First-principles data

## Br2ClHK4 (#10)
DFT (PBEsol) results
ΔEf: -1.47 eV atom⁻¹

## ordered Cd0.4Hg0.6S0.6Se0.4 (#44), +2.4% biaxial strain in the (001) plane, other dimensions held
r2SCAN meta-GGA results
half-trace of the in-plane stress tensor (compression negative): 2.525 GPa

## MgCu2SiSe4 (Pmn21), -1.2% uniaxial strain along [010]
MACE-MPA-0 (machine-learned potential) results
atomic volume: 22.5 Å³/atom
experiment: unstrained MgCu2SiSe4 (Pmn21): volume 21.98 Å³/atom (293 K, diffraction)

## As2O8PtSr (#12)
r²SCAN+D3(BJ)-ATM results
hole effective mass (harmonic mean over directions): 2.541 m₀

## Ba4MgSe5 (#166)
PET-OMAD-S+D3(BJ) (machine-learned potential) results
atomic volume: 30.6 Å³/atom

## ordered ZnSnSb0.5P1.5 (#5)
PET-OMAD-S (machine-learned potential) results
speed of sound (shear waves, polycrystal): 2.494 km/s
Debye temperature from elastic constants: 286.5 K

## AuPdScZn (#216)
LAK results
D(E) averaged from about 0.2 eV below to about 0.2 eV above EF: 0.471 states/eV per atom
mean magnitude of the group velocity on the Fermi surface: 7.181 10⁵ m/s

## ZrHf2Ru (P4mm)
r2SCAN meta-GGA results
D(E) averaged from about 0.2 eV below to about 0.2 eV above EF: 0.988 states/eV per atom
mean magnitude of the group velocity on the Fermi surface: 3.604 10⁵ m/s
polarization-averaged intraband plasma energy: 4.473 eV
ab-plane unscreened plasma frequency: 4.848 eV
ωp ∥ c: 3.611 eV
orientationally averaged ρλ figure of merit: 10.54 10⁻¹⁶ Ω m²

## hcp K (P63/mmc)
vdW-DF-cx results
D(E) averaged from about 0.2 eV below to about 0.2 eV above EF: 0.659 states/eV per atom
mean magnitude of the group velocity on the Fermi surface: 8.414 10⁵ m/s

## ordered Cd0.75Hg0.25S0.5Se0.5 (#160), +2% biaxial strain in the (10-10) plane
Stillinger-Weber (force field) results
remark: without LO-TO splitting
highest-frequency Γ mode without LO–TO splitting: 352 cm^-1

## BaMgGa3 (F222)
DFT (PBEsol) results
remark: doubtful: it relaxed to a cell whose proportions differ from the given one's by over 8%
D(E) averaged from about 0.4 eV below to about 0.4 eV above EF: 0.364 states/eV per atom

## Nb4InGaC2 (P-6m2)
HSE06 hybrid DFT results
calculated VBM–CBM gap: 0.00 eV